DFT results

At the optB88-vdW level, Y$_2$Co$_2$O$_5$ (space group P4$_2$/m) shows a net spin moment of 0.22 μB per atom.

According to r²SCAN, Fe$_2$Ir$_4$Ni$_3$ (space group C2/m) (remark: not the ground state) has a net spin moment of 0.78 μB per atom.

At the GGA-PBEsol level, RuMn2Al3 (space group P4/mmm) shows a net spin moment of 0.70 μB per atom.

At the r2SCAN+rVV10 level, Cs$_2$CoF$_5$ (space group P4/mmm) shows a net spin moment of 0.00 μB per atom.

At the HSE level, CrCo3Sb4 (space group P-3m1) (spins parallel) shows a net spin moment of 0.76 μB per atom.

According to r²SCAN, MnNi$_5$Ga$_4$ (space group P4/mmm) has a net spin moment of 0.45 μB per atom.

According to GGA-PBEsol, NbMn$_8$Fe$_3$ (space group P3m1) (remark: doubtful) has a net spin moment of 0.24 μB per atom.

According to r²SCAN, VBr$_2$Cl (space group Ama2) (on the lattice of TiBr2Cl) has a net spin moment of 0.50 μB per atom.

Experiment gives EuPtGe3 (I4mm) a saturation moment per atom of 1.3 μB (BaNiSn3-type tetragonal, single crystal, in a saturating field, 1.85 K, magnetisation). At the r²SCAN level, EuPtGe$_3$ (space group I4mm) shows a net spin moment of 1.36 μB per atom.

At the HSE level, Sb4MnSe8 (space group R-3m) (+2.4% biaxial strain in the (0001) plane, other dimensions held) (remark: doubtful: the run may have ended in a false, metastable or unconverged electronic or spin state) shows a net spin moment of 0.25 μB per atom.

Measurements on FeCoSn (P63/mmc) find a saturation moment per atom of 0.98 μB (polycrystal, 5 K, SQUID magnetometry). According to r²SCAN, FeCoSn (space group P3m1) has a net spin moment of 1.11 μB per atom.

According to LDA, CaCoSb2 (space group P4/nmm) (at 8 GPa) has a net spin moment of 0.11 μB per atom.